Computed values

At the HSE level, Mg3S3Se2Zn2 (R3m) shows a calculated bandgap of 3.17 eV.
According to PBEsol+DMFT, HfMo4Zr (F-43m) has a max. long-lived d moment (PM state) of 0.065 Bohr magnetons, a largest instantaneous d-shell moment m_inst of 1.771 Bohr magnetons and a ratio of the quasiparticle effective mass to the band mass of 1.070.
According to PET-MAD-S 1.6+D3(BJ) (machine-learned potential), CsGeSb (P3m1) has an elastic modulus C44 of 19.18 GPa, a Poisson's ratio from the Hill-averaged bulk and shear moduli of 0.234, an aggregate compressional wave velocity VP of 3.005 km/s, a vt (polycrystal) of 1.771 km/s and a Debye temperature from elastic constants of 178.0 K.
According to r²SCAN, ZrAuGa (P63mc) has a DOS within ~0.2 eV of EF of 0.284 states/eV per atom, a ħω_p (directional average) of 2.303 eV, a ħω_p,ab of 2.485 eV, a free-carrier plasma energy in the c direction of 1.886 eV, a ⟨ρλ⟩ (orientational average) of 37.28 10⁻¹⁶ Ω m² and a basal-plane ρλ of 37.81 10⁻¹⁶ Ω m².
Experiment gives unstrained Co2Ti (Fd-3m) a volume of 12.55 Å³/atom (diffraction). At the MS-PBEl level, C15 Co2Ti (Fd-3m) (+2% isotropic strain within the (110) plane) shows a volume of 12.2 Å³ per atom.
According to PET-OMAD-S+D3(BJ) (machine-learned potential), BiCaLi (P63mc) has a ΔHf of -0.64 eV per atom.
At the HISS level, Bi2Se6Sr3 (R-3m) shows a calculated bandgap of 1.46 eV.
According to HSE12, Zr3N2 (R-3c) has a DOS within ~0.2 eV of EF of 0.295 states/eV per atom.
According to GGA-PBEsol, Ba2CdTeO6 (R-3) (remark: doubtful: the cell is unstable against strain in DFT) has an elastic modulus C11 of 139.5 GPa, an elastic modulus C12 of 136.6 GPa, an elastic modulus C13 of 85.24 GPa, an elastic modulus C33 of 192.2 GPa and an elastic modulus C44 of 32.64 GPa.
At the PET-MAD-S 1.6 (machine-learned potential) level, AgTiZr2 (P4/mmm) (remark: doubtful: it relaxed to a cell whose proportions differ from the given one's by over 8%) shows a volume of 20.4 Å³ per atom.
At the r²SCAN level, La2Na2SSe3 (Cm) (remark: doubtful) shows a harmonic mean of the directional hole effective masses of 1.426 m_e.
At the r²SCAN level, KHBr2 (C2/c) (on the lattice of KHI2) shows a lowest zone-center optical phonon frequency (negative if imaginary) of -41.23 1/cm, a ⟨ε∞⟩ of 2.186 and a long-wavelength refractive index n∞ averaged over polarisation directions of 1.478.